Computed values

magnesium germanium arsenide (MgGeAs2) in I-42d
functional: HSEsol
calculated least direct gap: 1.57 eV
calculated band gap with spin-orbit coupling: 1.51 eV
density: 4.24 g/cm³
energy above competing phases: 12 meV/atom

sodium nickel oxide Na2Ni7O14 in P-1
functional: r2SCANh
calculated least direct gap: 1.53 eV
density: 4.28 g/cm³
energy above competing phases: 50 meV/atom

chalcopyrite copper gallium telluride in I-42d
functional: r2SCANh
calculated least direct gap: 1.33 eV
calculated band gap with spin-orbit coupling: 1.13 eV
density: 5.92 g/cm³
energy above competing phases: -60 meV/atom
experiment: band gap = 1.24 eV (chalcopyrite), band gap = 1.24 eV (chalcopyrite, direct), density = 5.95 g/cm³ (chalcopyrite, 298 K)

copper magnesium oxide CuMg3O4 in Pm-3m
functional: HSE
calculated least direct gap: 2.00 eV
density: 4.46 g/cm³
energy above competing phases: 56 meV/atom

niobium molybdenum oxide Nb2MoO6 in P-31m
functional: HSE
calculated least direct gap: 1.17 eV

Sn3Ag3Ge2P6 in I-43m
functional: HSE
calculated least direct gap: 1.41 eV

indium gallium oxide InGa3O6 in P-1
functional: HSE
calculated least direct gap: 3.78 eV
experiment: In0.5Ga1.5O3 (alloy, monoclinic beta-Ga2O3 type (dominant), C2/m): band gap = 4.55 eV (film)

strontium selenide SrSe3 in P-421m
functional: HSE
calculated least direct gap: 2.05 eV
calculated band gap with spin-orbit coupling: 1.95 eV

praseodymium stannate pyrochlore
functional: HSE
remark: 4f levels left out
calculated least direct gap: 4.38 eV

Ag3CuS2 in I41/a
functional: r2SCANh
calculated least direct gap: 1.93 eV
calculated band gap with spin-orbit coupling: 1.91 eV
density: 6.47 g/cm³
energy above competing phases: 5 meV/atom
experiment: Ag3CuS2 (jalpaite, I41/amd): optical gap = 1.05 eV (optical reflectance), band gap = 1.05 eV (298 K, direct), density = 6.827 g/cm³ (X-ray density from cell)

CdAg4Ge2S7 in Cc
functional: HSE
calculated least direct gap: 1.90 eV
calculated band gap with spin-orbit coupling: 1.84 eV

vanadium molybdenum oxide V2Mo2O11 in R-3m
functional: HSE
calculated least direct gap: 1.76 eV

SnHgCu2Se3S in Cm
functional: HSE
calculated least direct gap: 0.43 eV
calculated band gap with spin-orbit coupling: 0.38 eV

Sr3CaRu2O9 in P21/c
functional: r²SCAN
calculated least direct gap: 1.32 eV

Au2Se3O10 in Cmc21
functional: HSE
calculated least direct gap: 2.81 eV

mercury gallium telluride HgGa2Te2 in R-3m
functional: HSE
calculated least direct gap: 1.10 eV
calculated band gap with spin-orbit coupling: 0.57 eV

potassium beryllium oxide K6BeO4 in P63mc
functional: HSE
calculated least direct gap: 2.76 eV

spinel CdIn2Se4 in Fd-3m
functional: HSE
calculated least direct gap: 1.28 eV
calculated band gap with spin-orbit coupling: 1.08 eV
experiment: CdIn2Se4 (phase not stated): band gap = 1.55 eV (298 K); CdIn2Se4 (β): smallest direct gap = 1.49 eV (300 K, unpolarized, absorption)

calcium mercury selenide Ca2HgSe3 in C2/c
functional: r2SCAN+rVV10
calculated least direct gap: 0.89 eV

MgHgSe2 in Pmn21
functional: HSE
calculated least direct gap: 1.32 eV
calculated band gap with spin-orbit coupling: 1.26 eV

HgMgSi2P4 in I-4
functional: HSE
calculated least direct gap: 2.21 eV
calculated band gap with spin-orbit coupling: 2.19 eV

SbAs3Te6 in Cm
functional: r2SCANh
calculated least direct gap: 0.82 eV
calculated band gap with spin-orbit coupling: 0.59 eV
density: 5.76 g/cm³
energy above competing phases: 20 meV/atom

zinc tantalum nitride Zn2TaN3 in Cmc21
functional: HSE06+D3
calculated least direct gap: 3.64 eV
calculated band gap with spin-orbit coupling: 3.55 eV
density: 7.93 g/cm³
energy above competing phases: -53 meV/atom
experiment: Zn2TaN3 (alloy, P63mc): band gap = 2.4 eV (film, UV-Vis absorption)

RbCuPdSe5 in P21/m
functional: HSE
calculated least direct gap: 1.85 eV